Calculations on GeNiSi (No. 62) with DFT-PBEsol yield a volume of 14 Å³/atom.
Calculations on LaLuCu₂O₆ (No. 155) with r2SCAN-L yield a volume of 11 Å³/atom.
With HSE06+D3, we obtain for SiCl₃ (No. 148) (-0.8% (0001) biaxial strain) a volume of 31 Å³/atom.
Calculations on Cs2Au2HfSe4 (C222) with PET-OMat-S (machine-learned potential) yield a volume of 32 Å³/atom.
With DFT-PBEsol, we obtain for CuGaS2 (F-43m) a volume of 19 Å³/atom. As measured, CuGaS2 (I-42d) has a volume of 18.75 Å³/atom (diffraction).
With DFT-HSE06, we obtain for CuAg₂NbS₃Te (No. 8) (Cm atomic arrangement with 67% mixed pairs) a volume of 27 Å³/atom.
With DFT-r2SCAN, we obtain for Tl₄MnSnF₁₂ (No. 166) a volume of 17 Å³/atom.
Calculations on coesite (silica) (+0.8% (010) biaxial strain) with non-SCC DFTB (tight binding) yield a volume of 11 Å³/atom. Experiment gives unstrained SiO2 (C2/c) a volume of 11.45 Å³/atom (diffraction).